Computed values

crystal  space group  case  functional  result  lab value
MoS5Zr  Pm, No. 6  -  DFT (PBE)  electronic density of states near the Fermi level (within about 0.2 eV) 0.376 states/eV per atom  -
ScN  P-6m2  -  DFT (PBE)  cell volume per atom 11.8 Å3/atom  ScN (Fm-3m): volume 10.94 Å³/atom (diffraction)
AlCu3In2O6  C2/m, No. 12  -  DFT (PBEsol)  computed energy gap 0.77 eV  -
CaB6 (calcium hexaboride)  Pm-3m, No. 221  -1.5% uniaxial strain along [001]  AM05  computed energy gap 0.00 eV  unstrained CaB6 (cubic hexaboride, Pm-3m): band gap 1.15 eV (single crystal, ARPES combined with RIXS and x-ray absorption)